DFT results

Compound, Symmetry, Case, Method, Remark, Result, observed
ordered In0.5Ga0.5, "Pm-3m, #221", -, DFT-PBEsol, -, N(E) within ~0.2 eV of EF 0.408 states/eV per atom; Fermi velocity averaged over the Fermi surface 14.41 10⁵ m/s; single-crystal elastic constant C11 45.78 GPa; single-crystal elastic constant C12 51.16 GPa; single-crystal elastic constant C44 9.11 GPa, -
PbPd3Te4, Pmmm, -, DFT-PBE, -, N(E) within ~0.2 eV of EF 0.442 states/eV per atom, -
MnFeTe2, "P-3m1, #164", -, DFT-PBEsol, doubtful, N(E) within ~0.2 eV of EF 0.575 states/eV per atom; spin polarization near the Fermi level 7.90 %, -
In2O3, "P-4m2, #115", -, DFT-PBEsol, doubtful, N(E) within ~0.2 eV of EF 0.132 states/eV per atom, -
Pt3Fe, "R-3m, #166", -, DFT-PBEsol, -, N(E) within ~0.2 eV of EF 0.975 states/eV per atom; Fermi velocity averaged over the Fermi surface 4.468 10⁵ m/s; spin polarization near the Fermi level 1.10 %; maximum site-projected spin moment 2.958 μ_B, "Pt3Fe (Pm-3m): ordered moment = 3.3 μB (for Fe, neutron diffraction)"
LaRu3Si2, "P6/mmm, #191", +1% (10-10) biaxial strain, DFT-PBE, -, N(E) within ~0.2 eV of EF 0.941 states/eV per atom, -
TiTaWSi6, "P2, #3", under uniaxial strain of -3% in the [001] direction, SCAN, -, N(E) within ~0.2 eV of EF 0.313 states/eV per atom, -
B2 HfPt, -, -, DFT (LDA), -, N(E) within ~0.2 eV of EF 0.804 states/eV per atom; Fermi velocity averaged over the Fermi surface 6.209 10⁵ m/s; modulus of rigidity (Hill average) 30.64 GPa; VRH-averaged elastic modulus E 87.62 GPa; single-crystal elastic constant C11 226.1 GPa; single-crystal elastic constant C12 198.2 GPa, -